DFT results

* KBaF₃ [Pm3̄m]: DFT-PBEsol theoretical smallest direct gap 4.414 eV
* ScLuO₃ [R3̄c]: SevenNet-0+D3(BJ) (machine-learned potential) formation energy -3.50 eV/atom
* Sr2CaGa3Si3H3 [R3]: DFT-PBE electron effective mass 0.26 m_e
* h-MgO, (112̄0) in-plane biaxial strain of -0.8%: DFT-PBE volume 11.2 Å³/atom [experiment: unstrained MgO (Fm-3m): volume = 9.33 Å³/atom (298 K, diffraction)]
* Sb2SeTe2, sheet, +1.5% uniaxial strain along a shortest lattice vector, other dimensions held: DFT-PBEsol (remark: doubtful) ionization potential 4.98 eV
* BaIn2SbP [P63mc]: DFT-PBE theoretical band gap 0.45 eV
* Fe₃Co₂Ni [P4/mmm], (100) in-plane biaxial strain of +1%: EAM (force field) energy relative to the unstrained cell 0.716 meV/atom, mean in-plane stress, positive in tension 1.025 GPa
* LiHS [Pmc2₁], uniaxial [010] strain of -2%: DFT-PBEsol lowest optical phonon at the zone centre (negative if imaginary) 35.09 cm⁻¹, mean electronic relative permittivity 3.321, long-wavelength refractive index (mean over directions) 1.823
* Ag₅CuSn₂ [Pmm2]: DFT-PBE volume 18.7 Å³/atom
* WMo3S5Se3 [Cm], +0.75% biaxial strain in the (100) plane: PBE+D3(BJ) energy relative to the unstrained cell 1.644 meV/atom, mean in-plane stress, positive in tension 1.904 GPa
* MgGeN₂ [P3m1], +6.75% shear deformation between [11̄00] and [0001]: PET-MAD-S 1.6+D3(BJ) (machine-learned potential) lowest optical phonon at the zone centre (negative if imaginary) 164.5 cm⁻¹
* stannite Ag₂ZnSnS₄: DFT-r2SCAN volume 22.9 Å³/atom
* wurtzite AlN [P63mc], +1.5% uniaxial strain along [11-20]: GW (G0W0@PBE) theoretical smallest direct gap 5.669 eV [experiment: unstrained AlN (wurtzite, P63mc): band gap = 6.02 eV (298 K)]
* CsCdI₂Br [Pmmm], uniaxial [010] strain of +2.4%: PBEsol+D3 theoretical smallest direct gap 1.312 eV
* CdZnSSe [Cm]: rSCAN electron effective mass 0.13 m_e
* FeCo₃PtNi₃ [P4̄m2]: TPSS density of states within about 0.2 eV of the Fermi level 1.043 states/eV per atom, spin polarisation near the Fermi level -64.12 %, largest spin moment on one atom 2.687 μB